{"compound": "IrSn2", "space_group": "Fm-3m", "method": "vdW-DF-cx", "V/N [Å^3/atom]": 21.5, "experiment": "volume 21.22 Å³/atom (diffraction)"}